crystal & space group & case & theory & remark & result & experiment \\
\hline
NiAl$_7$ & #225 & neutral aluminum vacancy (next to 10 Al and 2 Ni), simulation box of 64 atoms & r2SCAN & - & mean outward relaxation of the nearest neighbours around the defect -0.014 Å; largest displacement of a host atom 0.186 Å & - \\
Si$_5$C$_3$ & #121 & neutral native silicon interstitial, simulation box of 32 atoms & HSE06 & - & theoretical energy gap between occupied and unoccupied states 0.000 eV & - \\
scheelite-type LuVO$_4$ & - & copper atom occupying a vanadium lattice site, sublattice concentration 1/4 & HSE06 & doubtful: the cell isn't fully relaxed & theoretical maximum gap around the Fermi energy 0.882 eV; theoretical energy gap between occupied and unoccupied states 0.882 eV; total spin moment m$_s$ of the cell 4 μB; maximum local spin moment 0.929 μB & LuVO4 (I41/amd): optical gap = 3.76 eV (at an unstated temperature, by optical absorption, on a single crystal) \\
Hf$_2$ZrNbN$_4$ & #187 & - & PBEsol & - & density of states within about 0.4 eV of the Fermi energy 0.338 states/eV per atom & - \\
V$_4$AgTe$_8$(0 0 1) & #216 & d$_{slab}$ = 10.9 Å & PBEsol & - & magnetization M 0.47 μ_B/atom & - \\
Ga$_2$Al$_2$NP$_3$ & #1 & neutral gallium vacancy (next to 1 N), simulation box of 32 atoms & PBEsol & - & theoretical maximum gap around the Fermi energy 0.202 eV; theoretical energy gap between occupied and unoccupied states 0.000 eV & - \\
ordered BaPdSe$_{1.5}$S$_{0.5}$ & #6 & - & HSE06 & doubtful: it includes the strain energy of another functional's geometry & mixing energy relative to BaPdS$_2$ and BaPdSe$_2$ in the Cmcm structure 5.369 meV/atom & - \\
YbPb(1 1 0) & #123 & d$_{slab}$ = 5.0 Å & PBEsol & - & γ$_{surf}$ 0.67 J/m^2 & - \\
Au$_3$CuIn & #14 & - & PBEsol & - & theoretical band gap E$_g$ 0.00 eV & - \\
In5P4As & I-4 & (100) surface, 18.7 Å film & r2SCAN & - & ionisation energy 4.73 eV & - \\
Mo2Si3C5 & Imm2 & (010) surface, 15.3 Å film & r2SCAN & - & work function φ 5.11 eV & - \\
C & Fd-3m & (111) surface, 10.3 Å film, hydrogen-capped & r2SCAN & - & ionisation energy 3.60 eV & - \\